DFT results

formula	symmetry	system	method	result	experiment
AlInCu2O4	P-3m1	neutral point defect V_{Cu}, 32 atoms per supercell	RPBE	theoretical maximum gap around the Fermi energy 1.099 eV; theoretical E_gap (HOMO-LUMO) 0.000 eV	-
beta-Si3N4	P63/m	-	r²SCAN+rVV10	theoretical maximum gap around the Fermi energy 4.935 eV; theoretical E_gap (HOMO-LUMO) 4.935 eV	Si3N4 (amorphous): band gap 5.0 eV (298 K)
2H-elemental silicon	-	point defect Ga_{Si}, x_Ga = 2.78%	DFT-PBE	theoretical maximum gap around the Fermi energy 0.534 eV; theoretical E_gap (HOMO-LUMO) 0.000 eV	undoped Si (4H, P63/mmc): optical gap 1.2 eV (single crystal)
Ga2AlN3	Cmc21	-	DFT-HSE06	theoretical maximum gap around the Fermi energy 3.999 eV; theoretical E_gap (HOMO-LUMO) 3.999 eV	Ga2AlN3 (alloy, P63mc): band gap 4.09 eV (film, photoluminescence peak)
ScGe2SbTe5	P3m1	-	HSEsol	theoretical maximum gap around the Fermi energy 0.675 eV; theoretical E_gap (HOMO-LUMO) 0.675 eV	-
Cd2HgTe3	I-4m2	neutral Cd vacancy, 30-atom cell	DFT-PBE	theoretical maximum gap around the Fermi energy 0.271 eV; theoretical E_gap (HOMO-LUMO) 0.000 eV	-
Ga3BP4	R3m	-	DFT-PBE	theoretical maximum gap around the Fermi energy 0.693 eV; theoretical E_gap (HOMO-LUMO) 0.693 eV	-
Al4InAs4Sb	Imm2	point defect Ga_{Al} (site 2 of 4), 1/12 substitution	DFT-PBE	theoretical maximum gap around the Fermi energy 0.932 eV; theoretical E_gap (HOMO-LUMO) 0.932 eV	-
Pb3MgI8	P2/m	-	PBE+rVV10L	theoretical maximum gap around the Fermi energy 2.354 eV; theoretical E_gap (HOMO-LUMO) 2.354 eV	-
Zn3HgMgS5	Cm	-	DFT-HSE06	theoretical maximum gap around the Fermi energy 1.959 eV; theoretical E_gap (HOMO-LUMO) 1.959 eV	-
Zn3CdS3Se	P3m1	point defect Al_{Zn} (next to 4 S), 1 in every 12, with +3% equibiaxial strain parallel to (0001) in the ordered crystal's frame	DFT-r2SCAN	theoretical maximum gap around the Fermi energy 1.827 eV; theoretical E_gap (HOMO-LUMO) 0.000 eV	-
Sn3SSe5	-	point defect P_{Se} (site 4 of 5) in a sheet, 1/15 substitution	DFT-HSE06	theoretical maximum gap around the Fermi energy 0.931 eV; theoretical E_gap (HOMO-LUMO) 0.278 eV; highest spin moment of any atom 0.195 μ_B	-